Computed values

compound  symmetry  system  method  remark  result  lab value
Na2MnSnI6  R3  -  HISS  -  magnetic moment 0.5 μB per atom  -
CdTlAsSe  R3m  -  MVS  -  me* 0.05 m₀  -
MgPtCu2  P4/mmm  -  PBEsol  -  electrical resistivity at 300 K 4 μΩ cm  -
MgYScCo2  I-4m2  -  SevenNet-0 (machine-learned potential)  -  ΔHf -0.2 eV/atom  -
Au4Ag2ZnCd  I4/mmm  +1% uniaxial strain along [110]  LDA (VWN)  -  DOS near EF (about ±0.2 eV) 0.294 states/eV per atom  -
chalcopyrite zinc germanium arsenide  -  biaxially strained by +1.2% in the (110) plane  PBEsol  without LO-TO splitting  top zone-centre optical mode 264 cm^-1  unstrained ZnGeAs2 (I-42d): highest zone-centre phonon 276 cm⁻¹ (room-temperature micro-Raman)
Hf-Zn compound HfZn₃  Pm-3m, No. 221  -  HSE06  -  frequency of the lowest Γ-point optical mode (negative values denote imaginary frequencies) 114.1 cm^-1  -
Mg3Se2Te  I-4m2  -  vdW-DF-C09  -  hole effective mass (harmonic mean over directions) 0.764 m₀  -
Mo2Si  P4/nmm  -  r2SCAN  -  crystal density 8.164 g/cc; mean nearest-neighbour distance 2.536 Å; unit-cell edge length a 3.622 Å; lattice parameter c 6.822 Å; average distance from the Mo site to the atoms in its nearest-neighbour shell 2.601 Å  -
IBrCl₂  P-1, No. 2  -  LDA  -  frequency of the lowest Γ-point optical mode (negative values denote imaginary frequencies) 41.30 cm^-1  -
Cu₂MgSiS₂Te₂  C2, No. 5  -  EV93  -  mean clamped-ion dielectric constant 7.851; isotropically averaged refractive index n(λ → ∞) 2.802  -
CoRh₃O₈ (cobalt rhodium oxide)  R-3m, No. 166  -  HSE06  -  DOS near EF (about ±0.4 eV) 0.218 states/eV per atom; near-EF spin polarization -98.19 %; max. atomic spin moment ms 0.632 Bohr magnetons  -
LiRb₂AsF₆  Fm-3m, No. 225  -  evGW0@r2SCAN  -  theoretical Eg 7.7 eV  -
Hg₃K₃Rb₃Te₂Se  Imm2, No. 44  -  PBEsol  -  atomic volume 35 Å³/atom  -
RbAlSi (rubidium aluminum silicide)  P-6m2, No. 187  -  AM05  -  elastic stiffness c13 4.30 GPa; elastic stiffness c33 48.23 GPa; elastic stiffness c44 12.67 GPa; ν (Hill average) 0.221; longitudinal acoustic velocity (polycrystalline average) 4.994 km s⁻¹; isotropic aggregate VS 2.988 km s⁻¹  -
CdAl2SeTe3  P1  -  LDA  -  atomic volume 29 Å³/atom  -
CoWF6  R-3  -  HSE12s  doubtful  theoretical Eg 2.4 eV  -
ordered Sc₀.₅In₀.₅N  C2/m, No. 12  -1.2% [001] uniaxial strain  PET-OMat-S (machine-learned potential)  -  strain energy per atom 1.410 meV atom⁻¹; tension-positive uniaxial stress -3.079 GPa  -
Ti-Rh-Cu-Al compound TiRhCuAl  F-43m, No. 216  -  MACE-MPA-0 (machine-learned potential)  -  longitudinal acoustic velocity (polycrystalline average) 5.660 km s⁻¹; isotropic aggregate VS 2.541 km s⁻¹; Debye temperature ΘD from the average sound velocity 352.9 K  -
NbWSe2Te2  P3m1  -  LDA  doubtful: it includes the strain energy of another functional's geometry  ΔHf -0.5 eV/atom  -
Fe₆ZnGe (iron zinc germanide)  P4/mmm, No. 123  biaxially strained by -0.8% in the (001) plane  PBEsol  -  magnetic moment 1.7 μB per atom  -
BaCaHgF₆ (barium calcium mercury fluoride)  Imm2, No. 44  -  SevenNet-l3i5 (machine-learned potential)  -  K0 81 GPa  -
Rb2HgSiSe4  I-42m  -  BLYP  without LO-TO splitting  top zone-centre optical mode 369 cm^-1  -
KRbLaYTeS3  Pm  -  r2SCAN  -  hole effective mass (harmonic mean over directions) 0.573 m₀; ω_max(Γ) of the simulation cell 248.3 cm^-1; ΔH_mix relative to KRbLaYTe₄ (P2/m) and KRbLaYS₄ (P2/m) 17.62 meV atom⁻¹  -
Ti₃InN (titanium indium nitride)  Pm-3m, No. 221  -  PET-OMAD-S (machine-learned potential)  -  K0 147 GPa  -
TaZrSeTe₃  P3m1, No. 156  biaxially strained by +0.5% in the (0001) plane  rVV10  -  atomic volume 29 Å³/atom  -
Ni-Co compound Ni₂Co₃  I4/mmm, No. 139  -  r2SCAN  -  magnetic moment 1.4 μB per atom  Co0.6Ni0.4 (alloy, Fm-3m): saturation moment per atom 1.33 μB
Nb-Ru-Bi compound NbRuBi  F-43m, No. 216  -  PBEsol  -  frequency of the lowest Γ-point optical mode (negative values denote imaginary frequencies) 163.2 cm^-1; mean clamped-ion dielectric constant 24.98; isotropically averaged refractive index n(λ → ∞) 4.998; extraordinary minus ordinary refractive index 0.000  -
Hf-Nb-Ru compound HfNb₂Ru₃  P4/mmm, No. 123  -  PET-OMat-S (machine-learned potential)  doubtful: the cell is unstable against strain in DFT  VRH shear modulus G 50.32 GPa; modulus of elasticity (Hill average) 140.0 GPa; elastic stiffness c11 257.4 GPa; elastic stiffness c12 186.5 GPa; elastic stiffness c13 195.7 GPa; elastic stiffness c33 252.2 GPa  -
Y-Pt-Zn compound YPt₂Zn₃  Imm2, No. 44  -  MACE-MPA-0 (machine-learned potential)  -  K0 119 GPa  -
Pb₂AlTaO₆ (lead aluminum tantalum oxide)  Fm-3m, No. 225  under an applied pressure of 3 GPa  SevenNet-0 (machine-learned potential)  -  frequency of the lowest Γ-point optical mode (negative values denote imaginary frequencies) -29.61 cm^-1  -
silver aluminum selenide (AgAlSe₂)  P3m1, No. 156  -0.75% [1-100] uniaxial strain  PBE0  -  atomic volume 21 Å³/atom  unstrained AgAlSe2 (I-42d): volume 23.83 Å³/atom (diffraction)